Compound	Space group	System	Functional	Remark	Result	lab value
InAu2Sb3	P3m1	-	PET-OMAD-S (machine-learned potential)	-	formation energy from the elements 0.14 eV/atom	-
CdZn3S3Se	P3m1	-	DFT-PBEsol	-	Debye temperature ΘD from the average sound velocity 286.8 K	-
HfO6SiZr	P2	-	DFT-PBEsol	-	shortest center-to-vertex distance in the Si coordination polyhedron 1.631 Å; largest Si–ligand distance in the first coordination shell 1.631 Å	-
Si2TaTi	Pmmm	-	DFT (LDA)	-	shear sound speed (polycrystalline) 3.058 km s⁻¹; Debye temperature ΘD from the average sound velocity 416.7 K	-
Ti4GaAl3	Pmmm	-	MACE-MPA-0 (machine-learned potential)	without LO-TO splitting	highest Γ-point phonon frequency 310 1/cm	-
GeSi3	Pmm2	pressurized to 1 GPa	Tersoff (force field)	-	volume per atom 20.4 Å^3/atom	-
As2Be2Mg	P-3m1	-	rSCAN	-	volume per atom 15.8 Å^3/atom	-
Ga2N3Y	Immm	-	DFT-PBEsol	doubtful	⟨ε∞⟩ 9.665; orientationally averaged refractive index in the long-wavelength limit 3.109	-
orthorhombic MgN2Si	-	-	PBE0	-	calculated direct band gap 6.716 eV	MgN2Si (Pna21): smallest direct gap 6.35 eV (film, optical transmittance)
Hf2Se6Zr	P-3m1	+1.2% biaxial strain parallel to (0001)	PBE+D3(BJ)	-	lattice constant a 3.767 Å; lattice parameter c 18.11 Å; calculated density 6.880 g/cm3; average nearest-neighbor distance 2.682 Å; shortest center-to-vertex distance in the Hf coordination polyhedron 2.677 Å; largest Hf–ligand distance in the first coordination shell 2.677 Å	-
MoSSeTe2W	Pmn2_1	-	PBE+D3(BJ)	-	volume per atom 21.3 Å^3/atom	-
beta-Ti	-	-	DFT-PBEsol	-	density of states N(E) averaged over approximately EF ± 0.2 eV 2.164 states/eV per atom; average band velocity magnitude at EF 3.103 10⁵ m/s	-
GeNa2O2	P2_12_12_1	-	DFT-PBEsol	-	lowest optical-branch frequency at the BZ center (negative for an imaginary mode) 65.45 1/cm	-
ClPPbSr	-	nanosheet	PBE0@PBE	doubtful	VBM depth below vacuum 6.64 eV	-
AsGaInSb	R3m	keeping the InGaPSb lattice	DFT-PBEsol	-	average nearest-neighbor distance 2.505 Å; average nearest-neighbor distance at the 4-coordinate As site 2.551 Å	-
BaBiFeO6Sr	F-43m	-0.5% [110] uniaxial strain	PET-OMat-S (machine-learned potential)	not the ground state	total energy per atom referenced to zero strain 0.189 meV/atom; uniaxial stress σ (positive in tension) -0.849 GPa	-
La2LuO6Y	P3m1	-3% biaxial strain parallel to (0001)	DFT-PBE	-	electron effective mass 1.62 m_e	-
As2FeNi2O8	Cmce	-	DFT-r2SCAN	-	calculated gap between occupied and unoccupied bands at the sampled k-points (may overestimate the band gap, reported as 0 below 0.1 eV) 0.71 eV	-
Mn2Te4Zn	Fd-3m	+0.75% biaxial strain parallel to (111)	DFT-PBE	-	volume per atom 27.3 Å^3/atom	-
CsKH6SnO6	R3	+3% biaxial strain in the (0001) plane	HSE06@PBE	-	calculated direct band gap 5.467 eV	-
Ta2AsP	Imm2	+4.5% uniaxial strain along [010]	DFT-PBE	-	volume per atom 17.0 Å^3/atom	-
YNbN2S	P-6m2	+0.5% uniaxial strain along [0001]	DFT-PBE	-	volume per atom 15.1 Å^3/atom	-
Fe3Sb	Pm-3m	-	DFT-PBEsol	-	formation energy from the elements 0.12 eV/atom	-
BrIK2	P4/mmm	-	DFT-r2SCAN	without LO-TO splitting	highest Γ-point phonon frequency 139 1/cm	-
GeN4Si2	P2_1/m	-2.4% biaxial strain parallel to (001)	DFT-PBEsol	doubtful	total energy per atom referenced to zero strain 17.97 meV/atom	-
Nb4TaN5	I4/mmm	-	DFT (LDA)	doubtful: it includes the strain energy of another functional's geometry	formation energy from the elements -1.39 eV/atom	-
Al3NAs2	P3m1	-	PET-OMat-S+D3(BJ) (machine-learned potential)	-	formation energy from the elements -0.41 eV/atom	-
As4CMoW4	P3m1	-1.5% biaxial strain parallel to (11-20)	DFT-PBE	-	density of states N(E) averaged over approximately EF ± 0.2 eV 0.454 states/eV per atom; total energy per atom referenced to zero strain 8.692 meV/atom; average in-plane stress (tensile positive) -6.417 GPa	-
marcasite-type P2Ru	Pnnm	-	GW (G0W0@LDA)	doubtful: the step to a band edge, which was taken from another method's bands, may not hold here	calculated bandgap 0.64 eV	optical gap 0.8 eV (300 K, direct)
cubic F6InKRb2	-	+3.6% biaxial strain parallel to (001)	DFT-PBEsol	-	electron effective mass 0.55 m_e	-
perovskite CaCl3Cs	-	+3% biaxial strain in (110), no Poisson relaxation	DFT-PBE	-	total energy per atom referenced to zero strain 9.473 meV/atom; average in-plane stress (tensile positive) 1.440 GPa	-
GaInN2	P-4m2	-	r2SCANh	-	calculated bandgap 1.32 eV	In0.5Ga0.5N (alloy, wurtzite, P63mc): band gap 1.75 eV (film, 295 K, optical absorption)